MnPt2Al4 (R-3m) by r2SCAN => lattice constant a 4.263 Å, lattice constant c 20.52 Å
hexagonal CrSnO2 (P63/mmc) by r2SCAN => lattice constant a 3.058 Å, lattice constant c 13.10 Å
LiFeSiO4 (Pc) by r2SCAN => lattice constant a 4.966 Å, lattice constant b 5.542 Å, lattice constant c 7.758 Å
cubic Mg3VO4 (Pm-3m) by r2SCAN => lattice constant a 4.232 Å
rhombohedral ordered In0.75Al0.25Sb (R3m), Cd substitutional on In (CdIn) (site 3 of 3), 16.7% Cd doping by r2SCAN => lattice constant a 4.531 Å, lattice constant c 45.26 Å, mean distance from the doped site to its 4 nearest neighbours 2.825 Å, change in volume per atom -0.535 %
Hf2ZrSn2Se10 (P-3m1), P substituting for Se (site 5 of 5), 1 in 30 by r2SCAN+D3(BJ) => lattice constant a 3.785 Å, lattice constant c 30.74 Å, mean distance from the doped site to its 3 nearest neighbours 2.543 Å, change in volume per atom -1.183 %
layered hexagonal MgMoN2, F substitutional on N (FN), substituted fraction x = 1/16 by r2SCAN => lattice constant a 2.912 Å, lattice constant c 10.67 Å, mean distance from the doped site to its 6 nearest neighbours 2.288 Å, change in volume per atom 1.558 %
rhombohedral Hf3Zr4N7 (R3), O substitutional on N (ON) (site 2 of 3), substituted fraction x = 1/14 by r2SCAN => lattice constant a 8.530 Å, lattice constant c 7.920 Å, mean distance from the doped site to its 6 nearest neighbours 2.363 Å, change in volume per atom 0.125 %
rhombohedral FeCu2Al4 (R-3m) by r2SCAN => lattice constant a 4.080 Å, lattice constant c 19.74 Å, density 5.094 g/cm³, mean distance to the nearest neighbour 2.444 Å, shortest distance between two atoms 2.427 Å
cubic MnNi2Zn (Fm-3m) by r2SCAN => lattice constant a 5.751 Å
juangodoyite Na2CuC2O6 (P21/c) by r2SCAN => lattice constant a 5.636 Å, lattice constant b 8.074 Å, lattice constant c 6.151 Å; vs measured: a = 5.64, c = 6.18 Å (single crystal, single-crystal X-ray diffraction, on the paper's own axes)
monoclinic Mo8MgAl39 (C2) by r2SCAN => lattice constant a 16.89 Å, lattice constant b 9.759 Å, lattice constant c 8.863 Å
tetragonal Mg2AgGaSe4 (I-42m), Au substitutional on Ag (AuAg), substituted fraction x = 1/8 by r2SCAN => lattice constant a 6.005 Å, lattice constant c 11.34 Å, mean distance from the doped site to its 4 nearest neighbours 2.646 Å, change in volume per atom -0.125 %
4H-Ge (P63/mmc), Li substitutional (LiGe) (site 1 of 2), substituted fraction x = 1/32 by r2SCAN => lattice constant a 3.989 Å, lattice constant c 13.25 Å
tetragonal AgCuHgGeTe4 (I-4), In substitutional on Ge (InGe), substituted fraction x = 1/4 by r2SCAN => lattice constant a 6.312 Å, lattice constant c 12.34 Å, mean distance from the doped site to its 4 nearest neighbours 2.792 Å, change in volume per atom 1.019 %
monoclinic RuTeSe (P2/m) by r2SCAN => lattice constant a 5.161 Å, lattice constant b 3.914 Å, lattice constant c 6.234 Å, density 8.123 g/cm³, mean distance to the nearest neighbour 2.543 Å, mean distance from Ru to its 6 nearest neighbours 2.564 Å
trigonal Mg3Zn3Se4Te2 (P3m1), As substitutional on Te (AsTe) (site 1 of 2), substituted fraction x = 1/6 by r2SCAN => lattice constant a 4.181 Å, lattice constant c 20.73 Å, mean distance from the doped site to its 4 nearest neighbours 2.458 Å, change in volume per atom -1.522 %
cubic MnCo2Ge (Fm-3m), Ni substitutional on Ge (NiGe), substituted fraction x = 1/8 by r2SCAN => lattice constant a 5.680 Å, mean distance from the doped site to its 8 nearest neighbours 2.443 Å, change in volume per atom -0.278 %
BaGdO3 (R-3c) by PBEsol => lattice constant a 6.155 Å, lattice constant c 14.79 Å
hexagonal HfNb2N3 (P-6m2), C substitutional on N (CN) (site 1 of 3), substituted fraction x = 1/24 by r2SCAN => lattice constant a 3.022 Å, lattice constant c 16.65 Å, mean distance from the doped site to its 6 nearest neighbours 2.215 Å, change in volume per atom 0.231 %
rhombohedral TaNb2WS8 (R3m) by r2SCAN+D3(BJ) => lattice constant a 3.289 Å, lattice constant c 72.83 Å
Ga8P3As5 (P2) by r2SCAN => lattice constant a 7.893 Å, lattice constant b 5.587 Å, lattice constant c 8.815 Å
tetragonal Cu3SiTe4 (I-42m) by r2SCAN => lattice constant a 5.879 Å, lattice constant c 11.86 Å
orthorhombic YCu2Zn (Pnma) by r2SCAN => lattice constant a 6.892 Å, lattice constant b 4.111 Å, lattice constant c 9.358 Å
orthorhombic Ga3PAsSb (Pmn21), Be substitutional on Ga (BeGa) (next to 1 As, 2 P and 1 Sb), substituted fraction x = 1/12 by r2SCAN => lattice constant a 3.967 Å, lattice constant b 12.16 Å, lattice constant c 5.746 Å, mean distance from the doped site to its 4 nearest neighbours 2.317 Å, change in volume per atom -2.538 %
tetragonal CoPtNi3Al3 (P4mm) by r2SCAN => lattice constant a 2.832 Å, lattice constant c 11.83 Å
Sc5CN4 (I4/m) by r2SCAN => lattice constant a 7.189 Å, lattice constant c 4.508 Å
cubic Cu3N (Pm-3m), Nb substitutional on Cu (NbCu), substituted fraction x = 1/24 by r2SCAN => lattice constant a 3.781 Å, mean distance from the doped site to its 2 nearest neighbours 2.035 Å, change in volume per atom -0.712 %
orthorhombic Y2ScAu (Imm2) by r2SCAN => lattice constant a 3.620 Å, lattice constant b 5.176 Å, lattice constant c 11.11 Å, density 6.699 g/cm³, mean distance to the nearest neighbour 2.952 Å, shortest distance between two atoms 2.798 Å
trigonal Nb2W2MoC5 (P3m1) by r2SCAN => lattice constant a 2.964 Å, lattice constant c 14.27 Å
GdMnSi (P4/nmm) by PBEsol => lattice constant a 3.903 Å, lattice constant c 7.062 Å, density 7.417 g/cm³, mean distance to the nearest neighbour 2.568 Å, mean distance from Mn to its 4 nearest neighbours 2.395 Å; vs measured: a = 4.009, c = 7.183 Å (powder X-ray diffraction)
Pt3Ni5 (C2/m), Pb substituting for Pt (site 2 of 2), 1 in 9 by PBEsol => lattice constant a 11.00 Å, lattice constant b 2.665 Å, lattice constant c 8.797 Å, mean distance from the doped site to its 12 nearest neighbours 2.724 Å, change in volume per atom 2.219 %